First-principles data

Task: estimate the HSEsol result for Mg8Sn8Sb15Se (space group No. 5).
Answer: cell volume per atom 33.5 Å³/atom

Task: estimate the r2SCAN+rVV10 result for a (110)-oriented ordered ZnTe0.75Se0.25 surface (space group No. 215).
Answer: surface energy 0.44 J m⁻²

Task: estimate the DD-r2SCANH with spin-orbit coupling result for La2ZnO4 (space group No. 64).
Answer: calculated energy band gap 3.96 eV

Task: estimate the DFT-PBEsol result for Pr2Ni3Ge5 (space group No. 72).
Answer: bulk modulus K 117 GPa

Task: estimate the r2SCAN+rVV10 result for Ag2HfTe3 (space group No. 12).
Answer: E_form -0.51 eV atom⁻¹

Q: What does r2SCAN+rVV10, against HSE06's band edges give for a Mg interstitial defect in InAsS3 (space group No. 36)?
A: The donor ionisation energy (EC − ED) is 0.29 eV and the depth of the defect's deepest level from the nearer band edge is 0.29 eV.

Task: estimate the DFT-r2SCAN result for a Se interstitial defect in sodium metagallate (NaGaO2) (space group No. 61).
Answer: Eb of one added Se atom -2.60 eV, effective volume of one added selenium atom 18.2 Å³ and change in total magnetic moment of the cell on adding one Se atom 0.00 Bohr magnetons

Task: estimate the DFT-r2SCAN result for cubic perovskite SrNbO3.
Answer: bulk modulus K 190 GPa

Task: estimate the DFT-r2SCAN result for ordered Mg0.2Hg0.8Te (space group No. 82).
Answer: E_form -0.37 eV atom⁻¹

Task: estimate the DD-r2SCANH with spin-orbit coupling result for SnTeS (space group No. 14).
Answer: calculated energy band gap 1.84 eV

Q: What does r2SCAN+U give for a neutral vacancy on the O sublattice in double perovskite La2CoPtO6 (O-rich)?
A: The formation energy E_f is 3.25 eV.

Q: What does optB86b-vdW give for the (0001) surface of laitakarite (Bi4Se3) (space group R-3m)?
A: The surface energy is 0.24 J m⁻².

As measured, Sr3Ti2O7 (I4/mmm) has a band gap of 3.22 eV (powder, photoelectrochemical photocurrent spectrum).
Q: What does DFT-HSE06 give for Ruddlesden–Popper Sr3Ti2O7 (space group I4/mmm)?
A: The calculated energy band gap is 3.46 eV.

Task: estimate the r2SCAN+rVV10 result for a (010)-oriented Zn2InPN4 surface (space group No. 31).
Answer: ionization potential (IP) 5.23 eV

Q: What does DFT-r2SCAN give for interstitial F in Ni2Sn (space group P63/mmc)?
A: The Eb of one added F atom is 0.40 eV, the effective volume of one added fluorine atom is 15.1 Å³ and the change in total magnetic moment of the cell on adding one F atom is 0.15 Bohr magnetons.

Q: What does DFT-r2SCAN give for Ti6Al2O (space group No. 225)?
A: The density is 4.40 g/cm^3, the decomposition energy (negative if stable) is 17 meV per atom and the cohesive energy of the solid is 5.14 eV atom⁻¹.

Task: estimate the RPBE result for a (110)-oriented Bi2Sn4Se7 surface (space group No. 12).
Answer: surface energy 0.01 J m⁻²

Q: What does DFT-HSE06 give for Ga2AlAsTe3 (space group No. 8)?
A: The calculated energy band gap is 0.75 eV.

Q: What does DFT-r2SCAN give for a (112)-oriented Mn6AlGe surface (space group No. 123)?
A: The workfunction is 4.43 eV.

Q: What does DFT-r2SCAN give for Zr5Mo (space group C2/m)?
A: The cell volume per atom is 21.8 Å³/atom.

Task: estimate the DFT-r2SCAN result for a (210)-oriented LiMgSb surface (space group No. 216).
Answer: surface energy 0.33 J m⁻²

Q: What does DFT-r2SCAN give for Ni2SiAs (space group Pbca)?
A: The bulk modulus K is 157 GPa.

Q: What does DFT-r2SCAN give for Ag2MgSnTe4 (space group No. 82)?
A: The bulk modulus K is 40 GPa.

Task: estimate the DFT-HSE06 result for Ba5(BO3)3Cl (space group No. 20).
Answer: calculated energy band gap 5.35 eV

Task: estimate the DFT-r2SCAN result for Sc2Fe3Au (space group R-3m).
Answer: bulk modulus K 119 GPa

Task: estimate the r2SCAN+rVV10 result for a (11-20)-oriented Ca3MoO6 surface (space group No. 148).
Answer: surface energy 1.10 J m⁻²

Q: What does r2SCAN+rVV10 give for Fe2VSe3 (space group P21/m)?
A: The exfoliation energy excluding the vdW contribution is 3.9 meV/Å^2.

Measurements on Ba5Si8O21 (C2/c) find a volume of 15.52 Å³/atom (diffraction).
Task: estimate the r2SCAN+rVV10 result for Ba5Si8O21 (space group C2/c).
Answer: cell volume per atom 15.4 Å³/atom

Task: estimate the DFT-r2SCAN result for Bi2Si2O7 (space group No. 12).
Answer: cell volume per atom 13.9 Å³/atom

Task: estimate the r2SCAN+U result for Mn3O2(BO3) (space group No. 55).
Answer: E_form -2.24 eV atom⁻¹

Task: estimate the r2SCAN+U result for chromium antimonate (CrSbO4) (space group No. 65).
Answer: shear modulus 119 GPa and Young's modulus 303 GPa

Q: What does DFT-r2SCAN give for ordered Zr0.0625Ti0.9375N (space group No. 229)?
A: The density is 5.55 g/cm^3, the decomposition energy (negative if stable) is 16 meV per atom, the cohesive energy of the solid is 6.69 eV atom⁻¹ and the total DOS at the Fermi energy is 0.37 per eV per atom.